Simulation summary

Crystal; Symmetry; Case; Functional; Remark; Result; measured
Li2CdAl4Te8; No. 5; -; r2SCAN+rVV10; -; calculated band gap Eg 2.03 eV; -
monoclinic TlInS2; -; -; HSE06 hybrid DFT; -; volume 29.4 Å³/atom; TlInS2 (P63/mmc): volume 23.43 Å³/atom (diffraction)
Mn3Ge2O(PO4)6; No. 148; -; r2SCAN+U; -; "largest atom-resolved magnetic moment 2.56 μB; spontaneous magnetization 0.00 T; energy change from FM to the most stable non-FM ordering -7 meV per magnetic atom"; -
InGa2S4(100); No. 44; -; r2SCAN+rVV10; -; surface formation energy 0.52 J/m^2; -
Na2Ge3P3; No. 12; -; r2SCAN meta-GGA; -; formation energy per atom -0.32 eV per atom; -
K2MgNiCu3F2(001); No. 129; NM calculation; r2SCAN meta-GGA; -; surface formation energy 0.15 J/m^2; -
InAsO4; No. 14; -; r2SCAN+rVV10; -; volume 12.3 Å³/atom; -
Zr3TiC4; R-3m; -; r2SCAN meta-GGA; -; formation energy per atom -0.95 eV per atom; -
CsAgHfTeSe2; No. 63; -; r2SCAN+rVV10; with most of the surface rearranged; "area fraction of the dominant facet family in the Wulff shape 28 %; flatness of the equilibrium crystal habit 1.04; elongation of the Wulff shape 1.23; ECS sphericity 0.94"; -
Ge2P2Se6; No. 14; -; HSE06+D3; -; volume 24.0 Å³/atom; -
BaSe3S4; No. 143; -; DFT (PBEsol); -; "area-weighted mean surface energy from the Wulff construction 0.10 J/m^2; flatness of the equilibrium crystal habit 1; formation energy E_f of 5 nm NPs -0.484 eV per atom"; -
Na16W7TeO32(100); No. 215; -; r2SCAN meta-GGA; -; surface formation energy 0.54 J/m^2; -
tetragonal Na3SbS4; -; -; r2SCAN meta-GGA; -; volume 23.3 Å³/atom; volume 23.39 Å³/atom (diffraction)
As4S3; No. 62; -; HSE06+D3; -; calculated band gap Eg 2.50 eV; -
CoFe4Te4; No. 79; -; r2SCAN meta-GGA; -; volume 20.2 Å³/atom; -
Ca3SbN(10-10); No. 194; -; r2SCAN meta-GGA; may be polar; surface formation energy 0.95 J/m^2; -
KZnHTe; No. 11; -; r2SCAN+rVV10; -; "rigidity modulus 10 GPa; modulus of elasticity in tension 24 GPa"; -
CuGa2O2(PO4); No. 5; -; HSE06 hybrid DFT; -; volume 14.5 Å³/atom; -
Cs3SbO4; No. 62; -; r2SCAN+rVV10; -; "rigidity modulus 12 GPa; modulus of elasticity in tension 32 GPa"; -
TaS2Br2; No. 12; -; r2SCAN meta-GGA; -; "rigidity modulus 11 GPa; modulus of elasticity in tension 28 GPa"; -
Mg4W3Mo2N10H2; P63/mmc; -; r2SCAN+rVV10; -; "rigidity modulus 145 GPa; modulus of elasticity in tension 343 GPa"; -
HfPtB; No. 47; -; r2SCAN meta-GGA; -; net spin moment 0.00 μ_B/atom; -
Y3GeN2; No. 194; -; r2SCAN meta-GGA; -; incompressibility 125 GPa; -
Tl2WO4; P212121; -; r2SCAN+rVV10; -; "crystallographic density Dx 8.19 g/cm3; E_compound − E_competing phases 6 meV per atom; cohesive energy 5.25 eV per atom"; Tl2WO4 (hexagonal): density 7.854 g/cm³
RbPrO2; No. 166; -; r2SCAN meta-GGA; 4f moments left out; net spin moment 0.00 μ_B/atom; -
Si4O7; P32; -; HSE06 hybrid DFT; -; volume 12.9 Å³/atom; -
SnSb2Te4; No. 166; -; optB86b-vdW; -; volume 32.5 Å³/atom; volume 31.94 Å³/atom (diffraction)
MgSnSe3; No. 70; -; HSE06 hybrid DFT; -; calculated band gap Eg 1.26 eV; -
SiC; I4cm; (110) surface, slab: large; the study of adsorption in HSE06+D4 (starting from r2SCAN's structures); -; E_ads(H) from HSE06+D4 -1.93 eV; -
VRu2Ir2; C2/c; (001) surface; r2SCAN meta-GGA; -; work function Φ 5.02 eV; -
SrCu3O4; Pm-3n; -; r2SCAN+U; -; "largest atom-resolved magnetic moment 0.58 μB; spontaneous magnetization 0.00 T; energy change from FM to the most stable non-FM ordering -69.2 meV per magnetic atom"; -
Sc7VO12(111); No. 15; -; r2SCAN meta-GGA; -; surface formation energy 1.13 J/m^2; -